1. Cr₂Se₃ (chromium sesquiselenide) [P3̄1c], +2% biaxial strain in the (0001) plane: r²SCAN density of states within about 0.4 eV of the Fermi level 0.159 states/eV per atom, spin polarisation near the Fermi level 87.22 %, largest spin moment on one atom 3.242 μB, energy relative to the unstrained cell 6.346 meV/atom, mean in-plane stress, positive in tension 2.483 GPa; vs experiment: unstrained Cr2Se3 (R-3): ordered moment = 2.6 μB (for Cr, 6.5 K, quoted from the magnetic structure study of Adachi et al.)
2. Mn5S6 [P-31c]: OFR2 (remark: not the ground state) density of states within about 0.4 eV of the Fermi level 0.659 states/eV per atom, spin polarisation near the Fermi level -12.13 %, largest spin moment on one atom 3.559 μB
3. CdSn3Zn2O6 [Cmm2]: r2SCAN+D3(BJ) density of states within about 0.4 eV of the Fermi level 0.112 states/eV per atom
4. CrOsRu₄Ta₆ [Immm], at 6 GPa: PBEsol density of states within about 0.4 eV of the Fermi level 0.853 states/eV per atom